Pr2MoB2O9 (P-1): theory against experiment

### Volume
| source | value | notes |
|---|---|---|
| DFT-r2SCAN | 12.92 Å³/atom | calculated |
| r²SCAN+rVV10 | 12.71 Å³/atom | calculated |
| DFT-HSE06 | 13.01 Å³/atom | calculated |
| expt. | 12.74 Å³/atom | 291 K, diffraction |